Simulation summary

Sr2ZrSnO6 in #87 / GGA-PBEsol (remark: doubtful) / directionally averaged hole effective mass (harmonic mean): 2.389 m₀
GaAlO3 in Cm / DFT-LDA / directionally averaged hole effective mass (harmonic mean): 3.720 m₀
TiO2-II in Pbcn / DFT-LDA / directionally averaged hole effective mass (harmonic mean): 1.487 m₀ [measured: TiO2 (anatase, I41/amd): hole mass = 0.8 m_e]
Ba3HfZr2O9 in Cmmm / GGA-PBE (remark: doubtful) / directionally averaged hole effective mass (harmonic mean): 1.152 m₀
hexagonal diamond Si in P63/mmc, +1.6% uniaxial strain along [0001] / r²SCAN / directionally averaged hole effective mass (harmonic mean): 0.263 m₀ / elastic strain energy: 3.426 meV/atom / axial stress under uniaxial loading (tensile positive): 3.394 GPa [measured: unstrained Si (Fd-3m): hole mass = 0.49 m_e (300 K)]
GaSc5N6 in #38, -1.5% biaxial strain in (001), no Poisson relaxation / r²SCAN / directionally averaged hole effective mass (harmonic mean): 0.387 m₀ / elastic strain energy: 8.170 meV/atom / ⟨σ∥⟩ (tension positive): -6.356 GPa
TiSiC2 in P3m1, +2% biaxial strain in the (0001) plane, other dimensions held / GGA-PBEsol (remark: doubtful) / directionally averaged hole effective mass (harmonic mean): 0.678 m₀
SnSrZr2O6 in #38 / GGA-PBEsol (remark: doubtful) / directionally averaged hole effective mass (harmonic mean): 2.551 m₀
β-silicon tetrabromide, (100) biaxial strain, ε = +1.5% / r2SCAN+D3(BJ) / directionally averaged hole effective mass (harmonic mean): 2.193 m₀ / elastic strain energy: 0.513 meV/atom / ⟨σ∥⟩ (tension positive): 0.201 GPa
Ca3SeTe2 in #187 / GGA-PBEsol / directionally averaged hole effective mass (harmonic mean): 0.426 m₀ / modulus of rigidity (Hill average): 25.01 GPa / VRH-averaged elastic modulus E: 62.83 GPa / c11: 72.01 GPa / c12: 27.58 GPa
K2CdF2Br2 in #123, constrained to the K2CdF2I2 lattice / r2SCAN+D3(BJ) / directionally averaged hole effective mass (harmonic mean): 1.354 m₀
Li2TaNbO6 in R3, +1.5% biaxial strain in the (10-10) plane / GGA-PBEsol (remark: doubtful) / directionally averaged hole effective mass (harmonic mean): 1.758 m₀
YLuAl2O6 in #121 / r²SCAN (remark: doubtful) / directionally averaged hole effective mass (harmonic mean): 1.248 m₀
GeSi3O8 in #143 / GGA-PBE / directionally averaged hole effective mass (harmonic mean): 1.858 m₀
beta-indium monoselenide, (0001) biaxial strain, ε = -4.5% / PBE+D3 / directionally averaged hole effective mass (harmonic mean): 0.279 m₀ / elastic strain energy: 32.00 meV/atom / ⟨σ∥⟩ (tension positive): -4.011 GPa [measured: unstrained InSe (3-layer polytype, R3m): hole mass = 0.73 m_e (in the basal plane, photoluminescence of acceptor levels)]
Ge3Si3N8 in #6, +2% biaxial strain in (010), no Poisson relaxation / PBE+D3 (remark: doubtful) / directionally averaged hole effective mass (harmonic mean): 1.678 m₀
YAl2GaN4 in Cmmm / GGA-PBE / directionally averaged hole effective mass (harmonic mean): 0.619 m₀
KIn2Cl3 in Immm / GGA-PBEsol / directionally averaged hole effective mass (harmonic mean): 0.602 m₀
Ga3Sc2AlPN5 in P3, +4.5% biaxial strain in the (11-20) plane, other dimensions held / GGA-PBEsol / directionally averaged hole effective mass (harmonic mean): 0.436 m₀ / elastic strain energy: 52.33 meV/atom / ⟨σ∥⟩ (tension positive): 12.94 GPa
InAl3N4 in #6 / GGA-PBE / directionally averaged hole effective mass (harmonic mean): 0.689 m₀
α-cristobalite silica in #92, +2.4% [100] uniaxial strain, lateral dimensions fixed / r²SCAN / directionally averaged hole effective mass (harmonic mean): 1.789 m₀ / elastic strain energy: 1.073 meV/atom / axial stress under uniaxial loading (tensile positive): 1.325 GPa
rock-salt AgBr in Fm-3m / r²SCAN / directionally averaged hole effective mass (harmonic mean): 0.575 m₀ [measured: hole mass = 1.71 m_e (single crystal, polaron mass; one of two values from band anisotropy, cyclotron resonance)]
MgCdSnGeO6 in #146, uniaxially strained by +2% along [1-100] / r²SCAN / directionally averaged hole effective mass (harmonic mean): 1.957 m₀
NaLaTi2O6 (sodium lanthanum titanate) in #123 / GGA-PBEsol (remark: doubtful) / directionally averaged hole effective mass (harmonic mean): 1.395 m₀
SnSiO4 in #5, (100) biaxial strain, ε = +1.5% / GGA-PBE / directionally averaged hole effective mass (harmonic mean): 1.889 m₀ / elastic strain energy: 1.006 meV/atom / ⟨σ∥⟩ (tension positive): 0.832 GPa
β-silicon nitride in #176, +1.5% biaxial strain in (0001), no Poisson relaxation / GFN1-xTB (tight binding) / directionally averaged hole effective mass (harmonic mean): 1.776 m₀ / elastic strain energy: 7.408 meV/atom / ⟨σ∥⟩ (tension positive): 6.763 GPa
MgZn2O3 in #44, pressurized to 10 GPa / vdW-DF-cx / directionally averaged hole effective mass (harmonic mean): 0.700 m₀
YSc3In3N7 in I4mm / GGA-PBE (remark: doubtful: the gap is so narrow that the bands may be inverted) / directionally averaged hole effective mass (harmonic mean): 0.364 m₀
SnSi4C5 in R3m, +1% biaxial strain in the (10-10) plane / DFT-LDA (remark: doubtful: the gap is so narrow that the bands may be inverted) / directionally averaged hole effective mass (harmonic mean): 0.588 m₀
Sn3SSe5 in #156 / PW91 / directionally averaged hole effective mass (harmonic mean): 0.710 m₀
Sn4S2TeSe in Pm, +1.2% biaxial strain in the (001) plane / mBJ / directionally averaged hole effective mass (harmonic mean): 0.485 m₀
InB5N6 in #189, pressurized to 2 GPa / GFN1-xTB (tight binding) (remark: doubtful) / directionally averaged hole effective mass (harmonic mean): 1.174 m₀